DFT results

According to LDA, Pb$_5$Sn$_3$O$_{12}$ (space group P1, #1) (under biaxial strain of +1% in the (001) plane, other dimensions fixed) has a theoretical band-gap energy of 0.78 eV.

At the GW (G0W0@HSE06) level, AgCuZnSnSe4 (space group I-4) shows a theoretical band-gap energy of 0.79 eV. In the lab, AgCuZnSnSe4 (alloy, I-4) shows a band gap of 1.12 eV (film).

At the HSE level, Sc$_3$La$_2$P$_4$As (space group Imm2, #44) (under biaxial strain of +2.4% in the (010) plane, other dimensions fixed) shows a theoretical band-gap energy of 0.00 eV.

At the HSE level, ordered Ga$_{0.75}$Al$_{0.25}$P (space group Pmm2, #25) shows a theoretical band-gap energy of 2.28 eV.

At the TASK level, pyrite-type SiN$_2$ ((001) biaxial strain, ε = +2.4%) shows a theoretical band-gap energy of 5.99 eV.

According to HSE, AlCdSiN$_3$ (space group P2$_1$, #4) ((100) biaxial strain, ε = -3%) has a theoretical band-gap energy of 3.35 eV.

At the HSE03 level, InAg$_4$Au (space group P2/m, #10) shows a theoretical band-gap energy of 0.00 eV.

At the HISS level, palladium tetrafluoride (space group Fdd2, #43) ((001) biaxial strain, ε = +2.4%) shows a theoretical band-gap energy of 3.93 eV.

At the HISS level, OsZrGe (space group P$\bar{6}$2m, #189) shows a theoretical band-gap energy of 0.00 eV.

At the r²SCAN level, ordered Ge$_{0.5}$Sn$_{0.5}$S$_{0.25}$Se$_{0.75}$ (space group Pmm2, #25) shows a theoretical band-gap energy of 0.00 eV.

According to HSE, Cu$_3$Ni$_2$Zn (space group P6/mmm, #191) has a theoretical band-gap energy of 0.00 eV.

At the rVV10 level, Mo$_2$SnS$_5$Se (space group Cm, #8) ((001) biaxial strain, ε = -2%) shows a theoretical band-gap energy of 0.00 eV.

According to HSE12s, Ta$_2$HfN (space group P4/nmm, #129) has a theoretical band-gap energy of 0.00 eV.

According to MS-PBEl, IrCoGe$_2$ (space group Pmn2$_1$, #31) (ε = +2% along [010], all other strain components zero) has a theoretical band-gap energy of 0.00 eV.

At the HSE level, AuCoBa$_2$N (space group P4/mmm, #123) (at 4.5 GPa) shows a theoretical band-gap energy of 0.00 eV.

According to LDA+U, Zn$_3$Ca$_2$SSe$_4$ (space group R3m, #160) has a theoretical band-gap energy of 1.62 eV.

At the HSE06+D3(BJ) level, 1T-SnSe2 (space group P-3m1) (at 2 GPa) shows a theoretical band-gap energy of 1.07 eV. Experiment gives SnSe2 (P-3m1) a band gap of 1.0 eV (n-type).

At the B1WC level, rock-salt aluminum nitride shows a theoretical band-gap energy of 6.01 eV. As measured, AlN (2H, P63mc) has a band gap of 6.2 eV (300 K).

At the DD-r2SCANH level, N$_2$S$_3$O (space group Cc, #9) shows a theoretical band-gap energy of 4.20 eV.

At the evGW0@r2SCAN level, Bi$_4$O$_7$ (space group P$\bar{1}$, #2) ((001) biaxial strain, ε = -1%) shows a theoretical band-gap energy of 2.45 eV. Measurements on unstrained Bi4O7 (P-1) find a band gap of 1.89 eV (optical gap quoted from earlier work).

At the HSE level, ZnPtSr (space group P6$_3$/mmc, #194) (constrained to the BaPtZn lattice) shows a theoretical band-gap energy of 0.00 eV.

At the HSE level, chalcopyrite-type zinc tin phosphide (at 3 GPa) shows a theoretical band-gap energy of 1.92 eV. Measurements on ZnSnP2 (chalcopyrite, I-42d) at ambient pressure find a band gap of 1.6 eV.

According to HSE, ZrHfS3Te (space group P3m1) (-0.5% biaxial strain in the (0001) plane) has a theoretical band-gap energy of 0.00 eV.

At the GGA-PBEsol level, Al$_5$In$_2$P$_7$ (space group R3m, #160) shows a theoretical band-gap energy of 1.10 eV.